We ran DFT-r2SCAN on BaSbAs2 [No. 12] and found that its cell volume per atom is 30.3 Å3/atom.
When Ni6Au2SnPb11 [No. 6] is calculated with HSE12, the cell volume per atom is 22.0 Å3/atom.
When Ni4Cu3Zn [No. 139] is calculated with MACE-MPA-0 (machine-learned potential), the cell volume per atom is 11.6 Å3/atom.
When ordered Mg0.25Cd0.25Zn0.5O [No. 6] ((010) biaxial strain, ε = +1%) is calculated with DFT-PBEsol, the cell volume per atom is 13.0 Å3/atom.
When arsenic trichloride (AsCl3) [No. 148] (under an applied pressure of 4 GPa) is calculated with PET-MAD-S 1.6+D3(BJ) (machine-learned potential), the cell volume per atom is 23.0 Å3/atom.
We ran DFT-PBEsol on VO2 [I41/amd] and found that its cell volume per atom is 10.7 Å3/atom. In the lab, VO2 (P21/c) shows a volume of 9.84 Å³/atom (diffraction).
We ran SG4 on Mg2PbHg4Se7 [No. 160] (under an applied pressure of 1 GPa) and found that its cell volume per atom is 28.7 Å3/atom.
When Hf2W7 [No. 164] is calculated with optPBE-vdW, the cell volume per atom is 17.1 Å3/atom.
We ran DFT-r2SCAN on Cu6PbWSe8 [F-43m] and found that its cell volume per atom is 23.0 Å3/atom.
When MgHfPtZn [No. 131] is calculated with PET-OMat-S (machine-learned potential), the cell volume per atom is 17.3 Å3/atom.
When lead metaniobate (PbNb2O6) [No. 51] is calculated with DFT-PBEsol, the cell volume per atom is 14.2 Å3/atom. Measurements on PbNb2O6 (R3m) find a volume of 13.62 Å³/atom (diffraction).
We ran PET-OMat-S (machine-learned potential) on Na2LiNiH6 [No. 225] and found that its cell volume per atom is 8.9 Å3/atom.
We ran DFT-r2SCAN on WAl2 [No. 139] and found that its cell volume per atom is 15.2 Å3/atom.
When PdAuAl2 [No. 12] is calculated with DFT-PBEsol, the cell volume per atom is 15.8 Å3/atom.
When C16H24Cl2N2O4 [No. 2] ((001) biaxial strain, ε = +1%) is calculated with PET-OMAD-S+D3(BJ) (machine-learned potential), the cell volume per atom is 8.4 Å3/atom. Measurements on unstrained C16H24Cl2N2O4 (P-1) find a volume of 8.71 Å³/atom (100 K, diffraction).
We ran rVV10 on YCuGe [P-6m2] and found that its cell volume per atom is 19.6 Å3/atom.
We ran PET-OMAD-S (machine-learned potential) on copper germanium sulfide (Cu2GeS3) [No. 44] and found that its cell volume per atom is 17.9 Å3/atom.
When CaAg2 [No. 74] ((001) biaxial strain, ε = -2%) is calculated with CHGNet 0.3.0 (machine-learned potential), the cell volume per atom is 23.3 Å3/atom. When unstrained CaAg2 (Imma) is measured, the volume is 23.05 Å³/atom (diffraction).
We ran r2SCAN+D3(BJ) on TaSe5 [No. 63] and found that its cell volume per atom is 24.7 Å3/atom.
When germanium carbide (GeC) [No. 194] (under uniaxial strain of -2.4% in the [0001] direction) is calculated with r2SCAN+rVV10, the cell volume per atom is 15.7 Å3/atom.
When RbSeO2F [No. 11] is calculated with DFT-HSE06, the cell volume per atom is 21.3 Å3/atom.
When YRuIr [No. 74] ((001) biaxial strain, ε = -2.4%) is calculated with DFT-r2SCAN, the cell volume per atom is 17.5 Å3/atom.
We ran DFT-PBEsol on Mo2WRu4Co [No. 12] (under an applied pressure of 10 GPa) and found that its cell volume per atom is 13.3 Å3/atom.
When Zr3Se2Te4 [No. 164] ((0001) biaxial strain, ε = -2.25%) is calculated with rVV10, the cell volume per atom is 28.6 Å3/atom.